{"compound": "K2SbTe4Y", "space_group": "P2/m", "method": "DFT-LDA", "remark": "doubtful: it includes the strain energy of another functional's geometry", "heat of formation [eV atom⁻¹]": -0.95}
{"compound": "Cs5RbCl2Br4", "space_group": "C2/m", "method": "HSE12", "G_Hill [GPa]": 5.87, "Hill Young's modulus E_H [GPa]": 15.12, "ω_max(Γ) of the simulation cell [cm^-1]": 113.5, "mixing energy relative to Cs3ClBr2 and Rb3ClBr2 in the Immm structure [meV per atom]": 2.964, "isotropic Poisson ratio (VRH)": 0.287, "aggregate compressional wave velocity V_P [km s⁻¹]": 2.403}
{"compound": "Al4AsIn2P5", "space_group": "P3m1", "method": "B3PW91", "calculated lowest direct band-gap energy E_dir [eV]": 2.692}
{"compound": "Al2AsSb", "space_group": "P-4m2", "system": "+2.4% biaxial strain in the (001) plane, other dimensions held", "method": "hybrid DFT (HSE06)", "calculated lowest direct band-gap energy E_dir [eV]": 1.312, "strain-induced change in total energy [meV per atom]": 12.96, "mean in-plane stress (negative in compression) [GPa]": 3.193}
{"compound": "W2CrSe4Te2", "space_group": "P3m1", "system": "-3.6% uniaxial strain along [0001], other dimensions held", "method": "GW (G0W0@HSE06)", "remark": "not the ground state; doubtful: the differences between the cells may be largely numerical noise or rounding", "calculated lowest direct band-gap energy E_dir [eV]": 1.023}
{"compound": "ordered In0.2Al0.8P", "space_group": "R3m", "system": "biaxially strained by -0.5% in the (0001) plane", "method": "M05-2X", "calculated bandgap [eV]": 3.77}
{"compound": "IrMo2Si3", "space_group": "P4/mmm", "system": "ε_biax = +3% in the (110) plane, all other strains zero", "method": "DFT (PBEsol)", "density of states N(E) averaged over approximately E_F ± 0.2 eV [states/eV per atom]": 0.676, "strain-induced change in total energy [meV per atom]": 37.54, "mean in-plane stress (negative in compression) [GPa]": 13.73}
{"compound": "As2RbTa", "space_group": "I-42d", "method": "rSCAN", "hole effective mass m_h* harmonically averaged over directions [m0]": 0.340}
{"compound": "Ti2CSi", "space_group": "Imm2", "method": "DFT (r2SCAN)", "heat of formation [eV atom⁻¹]": -0.50}
{"compound": "ordered Ba0.2Sr0.4Ca0.4O", "space_group": "C2/m", "method": "DFT (PBEsol)", "G_Hill [GPa]": 56.41, "Hill Young's modulus E_H [GPa]": 141.0, "ω_max(Γ) of the simulation cell [cm^-1]": 439.7, "mixing energy relative to BaSr4O5 and BaCa4O5 in the C2/m structure [meV per atom]": 13.70, "isotropic Poisson ratio (VRH)": 0.250, "aggregate compressional wave velocity V_P [km s⁻¹]": 5.918}
{"compound": "ordered Ta0.5Nb0.5", "space_group": "Fd-3m", "method": "PBEsol+DMFT", "long-time d-shell moment in the paramagnet (maximum over sites) [μB]": 0.129, "maximum equal-time d-shell moment [μB]": 1.735}
{"compound": "RbK2NaBr4", "space_group": "P2/m", "system": "-1.5% biaxial strain in the (001) plane", "method": "r2SCAN+D3(BJ)-ATM", "average volume per atom [Å³/atom]": 33.9}
{"compound": "BeHgCd2S4", "space_group": "R3m", "system": "on the lattice of BeHgZn2S4", "method": "DFT (r2SCAN)", "calculated bandgap [eV]": 1.52}
{"compound": "MgBi2O6", "space_group": "P42/mnm", "method": "PBE0-1/3", "calculated bandgap [eV]": 2.40, "expt.": "optical gap = 1.8 eV (at an unstated temperature, on a degenerate n-type polycrystal)"}
{"compound": "AsB4P2Sb", "space_group": "Amm2", "method": "PET-OMat-S (machine-learned potential)", "Debye temperature from elastic wave velocities [K]": 679.7}
{"compound": "AuCaInPt", "space_group": "R3m", "method": "DFT (r2SCAN)", "ρ_calc [g/cc]": 10.29, "avg. NN distance r_NN [Å]": 2.792, "cell length a [Å]": 4.669, "unit-cell parameter c [Å]": 14.02, "average nearest-neighbor distance at the 14-coordinate Ca site [Å]": 3.324}
{"compound": "MgY2Cu", "space_group": "P4mm", "method": "DFT (PBEsol)", "density of states N(E) averaged over approximately E_F ± 0.2 eV [states/eV per atom]": 1.276, "mean Fermi velocity ⟨v_F⟩ [10⁵ m/s]": 2.982, "G_Hill [GPa]": 22.85, "Hill Young's modulus E_H [GPa]": 59.29, "elastic constant C11 [GPa]": 74.96, "elastic constant C12 [GPa]": 27.51}
{"compound": "SrCu2F6", "space_group": "P-31m", "system": "on the lattice of SrNi2F6", "method": "DFT (r2SCAN)", "largest local spin magnetic moment μ_spin [μB]": 0.784}
{"compound": "AuClCs2I2Rb2", "space_group": "P2/m", "method": "DFT (PBEsol)", "S-wave velocity of the polycrystalline material [km s⁻¹]": 1.129, "Debye temperature from elastic wave velocities [K]": 104.7}
{"compound": "Ca3InN", "space_group": "Pm-3m", "method": "rev-vdW-DF2", "heat of formation [eV atom⁻¹]": -0.76}
{"compound": "FeNi5PdPt", "space_group": "P4/mmm", "method": "EAM (force field)", "remark": "without LO-TO splitting", "highest Γ-point phonon frequency [cm^-1]": 294}
{"compound": "YZrPt4Al2", "space_group": "P-6m2", "method": "hybrid DFT (HSE06)", "remark": "doubtful: it includes the strain energy of another functional's geometry", "heat of formation [eV atom⁻¹]": -1.32}
{"compound": "CdCu2PbS2Se2", "space_group": "Fmm2", "system": "using the Cu2CdVS2Se2 cell parameters", "method": "DFT (r2SCAN)", "avg. NN distance r_NN [Å]": 2.316, "average nearest-neighbor distance at the 4-coordinate Pb site [Å]": 2.561}
{"compound": "NiPt", "space_group": "P4/mmm", "system": "using the RuPt cell parameters", "method": "DFT-LDA", "remark": "without LO-TO splitting", "highest Γ-point phonon frequency [cm^-1]": 180}